Calculations on CoHgTb (Pnma) with PBE yield a lattice constant a of 7.334 Å, a lattice constant b of 3.913 Å and a lattice constant c of 16.70 Å.
With PBE, we obtain for Bi₂FeO₆Ti (Amm2) (-4.5% isotropic strain within the (001) plane) a lattice constant a of 6.838 Å, a lattice constant b of 6.044 Å, a lattice constant c of 7.398 Å, a density of 6.710 g/cm³, a mean distance to the nearest neighbour of 1.930 Å and a shortest distance from Ti to its first shell of neighbours of 1.808 Å.
With rev-vdW-DF2, we obtain for MoSe₂TaTe₂ (P3m1) (+0.8% isotropic strain within the (0001) plane) a lattice constant a of 3.517 Å, a lattice constant c of 13.47 Å, a density of 7.942 g/cm³, a mean distance to the nearest neighbour of 2.647 Å, a shortest distance from Mo to its first shell of neighbours of 2.576 Å and a longest distance from Mo to its first shell of neighbours of 2.740 Å.
Calculations on Ge₅Si₉ (R3m) with PBEsol yield a lattice constant a of 3.899 Å, a lattice constant c of 66.77 Å, a density of 3.491 g/cm³, a mean distance to the nearest neighbour of 2.373 Å, a shortest distance from Ge to its first shell of neighbours of 2.390 Å and a longest distance from Ge to its first shell of neighbours of 2.449 Å.
Experimentally, TiSi2 (Fddd) has a = 4.8, b = 8.27, c = 8.55 Å (quoted from Rosenkranz and Frommeyer, on the paper's own axes) and a density of 4.13 g/cm³ (orthorhombic, X-ray density). Calculations on C54 titanium disilicide with PBE yield a lattice constant a of 4.812 Å, a lattice constant b of 8.277 Å, a lattice constant c of 8.568 Å, a density of 4.050 g/cm³, a mean distance to the nearest neighbour of 2.544 Å and a shortest distance from Si to its first shell of neighbours of 2.536 Å.
With PBE, we obtain for MgCdZn2O4 (Pm) (+1.6% biaxial strain in the (001) plane) a lattice constant a of 5.514 Å, a lattice constant b of 3.416 Å, a lattice constant c of 5.780 Å, a density of 5.056 g/cm³, a mean distance to the nearest neighbour of 2.030 Å and a shortest distance from Zn to its first shell of neighbours of 1.978 Å.
With r2SCAN, we obtain for ordered InGa₀.₅Al₀.₅S₃ (P6̄m2) (at 2 gigapascals) a lattice constant a of 3.924 Å, a lattice constant c of 15.33 Å, a density of 4.213 g/cm³, a mean distance to the nearest neighbour of 2.423 Å, a shortest distance from Al to its first shell of neighbours of 2.266 Å and a longest distance from Al to its first shell of neighbours of 2.439 Å.
Calculations on Be₂CCaS (P3m1) (+1.2% isotropic strain within the (0001) plane) with PBE yield a lattice constant a of 3.473 Å, a lattice constant c of 6.320 Å, a density of 2.570 g/cm³, a mean distance to the nearest neighbour of 2.042 Å, a shortest distance from Ca to its first shell of neighbours of 2.496 Å and a longest distance from Ca to its first shell of neighbours of 2.946 Å.
With PBEsol, we obtain for N₃NbTa₂ (P6̄2m) (uniaxial strain ε = +1% along [0001]) a lattice constant a of 5.176 Å, a lattice constant c of 5.851 Å, a density of 12.15 g/cm³, a mean distance to the nearest neighbour of 2.075 Å, a shortest distance from Ta to its first shell of neighbours of 2.031 Å and a longest distance from Ta to its first shell of neighbours of 2.157 Å.
Calculations on ordered In₀.₅Al₀.₅O (P6₃/mmc) with PBEsol yield a lattice constant a of 2.898 Å, a lattice constant c of 12.87 Å, a density of 6.165 g/cm³ and a mean distance to the nearest neighbour of 2.011 Å.
Experiment gives Bi2MoO6 (γ'') at ambient pressure a density of 7.85 g/cm³ (X-ray density, X-ray diffraction). With PBEsol, we obtain for Bi₂MoO₆ (Cmce) (at 12 gigapascals) a lattice constant a of 5.264 Å, a lattice constant b of 15.35 Å, a lattice constant c of 5.353 Å, a density of 9.367 g/cm³, a mean distance to the nearest neighbour of 2.042 Å and a shortest distance from Mo to its first shell of neighbours of 1.853 Å.
When NiY (Pnma) is measured, a = 7.12 Å (single crystal, single-crystal rotation and Weissenberg X-ray photographs, on the paper's own axes). Calculations on FeB-type NiY with PBEsol yield a lattice constant a of 7.019 Å, a lattice constant b of 4.083 Å, a lattice constant c of 5.392 Å, a density of 6.345 g/cm³, a mean distance to the nearest neighbour of 2.659 Å and a shortest distance from Y to its first shell of neighbours of 2.831 Å.
Calculations on ordered Mg₀.₁₂₅Cd₀.₅Zn₀.₃₇₅O (Pm) with r2SCAN yield a lattice constant a of 8.131 Å, a lattice constant b of 3.395 Å, a lattice constant c of 8.142 Å, a density of 5.921 g/cm³, a mean distance to the nearest neighbour of 2.027 Å and a β of the conventional cell of 95.20 °.
With PBE, we obtain for B₃CNi (P2₁/c) a lattice constant a of 5.846 Å, a lattice constant b of 5.234 Å, a lattice constant c of 5.673 Å and a β of the conventional cell of 115.6 °.
With PBEsol, we obtain for ordered Mg₀.₄Zn₀.₆O (Imm2) (uniaxial strain ε = -2% along [100]) a lattice constant a of 3.168 Å, a lattice constant b of 16.03 Å, a lattice constant c of 4.639 Å, a density of 4.577 g/cm³, a mean distance to the nearest neighbour of 1.966 Å and a shortest distance from O to its first shell of neighbours of 1.959 Å.
With PBEsol, we obtain for ordered In₁.₅Al₁.₅NAs₂ (P3m1) (at 1.5 gigapascals) a lattice constant a of 3.827 Å, a lattice constant c of 19.35 Å, a density of 5.095 g/cm³, a mean distance to the nearest neighbour of 2.273 Å, a shortest distance from Al to its first shell of neighbours of 1.875 Å and a longest distance from Al to its first shell of neighbours of 2.446 Å.
With PBE, we obtain for Co2PtPd (Pmmm) a lattice constant a of 2.679 Å, a lattice constant b of 3.732 Å, a lattice constant c of 5.364 Å, a density of 12.99 g/cm³ and a mean distance to the nearest neighbour of 2.651 Å.
Experimentally, unstrained Se (hexagonal, P3121) has a density of 4.819 g/cm³ (293 K). Experimentally, unstrained Se (γ, A8, P3121) has a = 4.366, c = 4.954 Å (298 K). Calculations on Se (P3121) (+2.4% biaxial strain in the (0001) plane) with PBE+D3(BJ) yield a lattice constant a of 4.139 Å, a lattice constant c of 5.068 Å, a density of 5.231 g/cm³, a mean distance to the nearest neighbour of 2.433 Å, a shortest distance from Se to its first shell of neighbours of 2.433 Å and a longest distance from Se to its first shell of neighbours of 2.433 Å.
With LDA, we obtain for B₄Co₃Fe₅ (Cm) (-1.6% isotropic strain within the (010) plane) a lattice constant a of 6.819 Å, a lattice constant b of 4.163 Å, a lattice constant c of 6.878 Å, a density of 8.493 g/cm³, a mean distance to the nearest neighbour of 2.067 Å and a shortest distance from Co to its first shell of neighbours of 2.068 Å.
As measured, SiO2 (P3121) has a = 4.91, c = 5.394 Å (quartz) and a density of 2.65 g/cm³ (α-quartz (low quartz)). Calculations on alpha-quartz SiO2 (P3121) with PBE yield a lattice constant a of 5.029 Å, a lattice constant c of 5.518 Å, a density of 2.476 g/cm³, a mean distance to the nearest neighbour of 1.625 Å, a shortest distance from O to its first shell of neighbours of 1.625 Å and a longest distance from O to its first shell of neighbours of 1.628 Å.
Calculations on Ca₂O₆SnZr (Fm3̄m) with PBEsol yield a lattice constant a of 8.114 Å, a density of 4.800 g/cm³, a mean distance to the nearest neighbour of 2.190 Å, a shortest distance from Zr to its first shell of neighbours of 2.040 Å and a longest distance from Zr to its first shell of neighbours of 2.040 Å.
Calculations on Bi₃Ga₂In₂Sb (Pm) (-1.2% isotropic strain within the (001) plane) with PBEsol yield a lattice constant a of 4.693 Å, a lattice constant b of 4.731 Å, a lattice constant c of 9.677 Å, a density of 8.638 g/cm³, a mean distance to the nearest neighbour of 2.962 Å and a shortest distance from Ga to its first shell of neighbours of 2.895 Å.
In the lab, NdPt5 (P6/mmm) shows a = 5.35, c = 4.39 Å (quoted from Pearson's handbooks). With PBEsol, we obtain for NdPt₅ (P6/mmm) a lattice constant a of 5.335 Å, a lattice constant c of 4.375 Å, a density of 17.24 g/cm³ and a mean distance to the nearest neighbour of 2.739 Å.
With PBE, we obtain for Mo₂O₁₂TeW (I4mm) a lattice constant a of 7.606 Å, a lattice constant c of 7.769 Å, a density of 5.137 g/cm³ and a mean distance to the nearest neighbour of 1.864 Å.